Simulation summary

With DFT (PBEsol), we obtain for stannite-type Cu$_{2}$HgSiTe$_{4}$ (uniaxial strain ∥ [100]: +1.6%) (remark: without LO-TO splitting) a top optical phonon of 345 cm-1. With GFN1-xTB (tight binding), we obtain for ordered Sn$_{0.125}$Ge$_{0.75}$Si$_{0.125}$ (I$\bar{4}$, No. 82) (+1% equibiaxial strain in (001)) (remark: without LO-TO splitting) a top optical phonon of 300 cm-1. With r2SCAN meta-GGA, we obtain for Ti$_{4}$CuAgAl$_{6}$ (C2/m, No. 12) (remark: without LO-TO splitting) a top optical phonon of 370 cm-1. Calculations on CaZn$_{2}$PBr$_{3}$ (Pm, No. 6) with PET-OMAD-S+D3(BJ) (machine-learned potential) (remark: without LO-TO splitting) yield a top optical phonon of 375 cm-1. Calculations on Cs3PS3 (R3m) (+1.5% uniaxial strain along [1-100]) with r2SCAN meta-GGA (remark: without LO-TO splitting) yield a top optical phonon of 446 cm-1. With r2SCAN meta-GGA, we obtain for GaAl$_{3}$PN$_{3}$ (Pm, No. 6) (remark: without LO-TO splitting) a top optical phonon of 704 cm-1. With HSE06 hybrid DFT, we obtain for P2O2Se (I4/mmm) (remark: without LO-TO splitting) a top optical phonon of 507 cm-1. With r2SCAN meta-GGA, we obtain for gallium niobate (I4$_{1}$md, No. 109) (remark: without LO-TO splitting) a top optical phonon of 843 cm-1. Calculations on ordered Cs$_{0.25}$K$_{0.75}$H (I4/mmm, No. 139) (biaxially strained by +2.4% in the (001) plane, cell otherwise fixed) with r2SCAN meta-GGA (remark: without LO-TO splitting) yield a top optical phonon of 696 cm-1. With PET-OMat-S (machine-learned potential), we obtain for In$_{5}$AlSb$_{3}$As$_{3}$ (P3m1, No. 156) (remark: without LO-TO splitting) a top optical phonon of 328 cm-1. With HSE03, we obtain for ZnPd$_{2}$Cu (Fm$\bar{3}$m, No. 225) (-1.6% equibiaxial strain in (110)) (remark: without LO-TO splitting) a top optical phonon of 228 cm-1. With r2SCAN meta-GGA, we obtain for KIrS$_{2}$ (P$\bar{3}$m1, No. 164) (remark: without LO-TO splitting) a top optical phonon of 347 cm-1. With optB88-vdW, we obtain for 2H-copper aluminum oxide (P6$_{3}$/mmc, No. 194) (+1.6% equibiaxial strain in (10$\bar{1}$0)) (remark: without LO-TO splitting) a top optical phonon of 806 cm-1. Experimentally, unstrained CuAlO2 (delafossite, R-3m) has a highest zone-centre phonon of 767 cm⁻¹ (powder, Raman spectroscopy). With PET-OMAD-S (machine-learned potential), we obtain for VWGe (P$\bar{6}$2m, No. 189) (remark: without LO-TO splitting) a top optical phonon of 317 cm-1. Calculations on MgY2F8 (C2/m) (-1.5% uniaxial strain along [010]) with DFT (PBEsol) (remark: without LO-TO splitting) yield a top optical phonon of 588 cm-1. With SevenNet-0 (machine-learned potential), we obtain for TiPdGe (P$\bar{6}$2m, No. 189) (remark: without LO-TO splitting) a top optical phonon of 237 cm-1.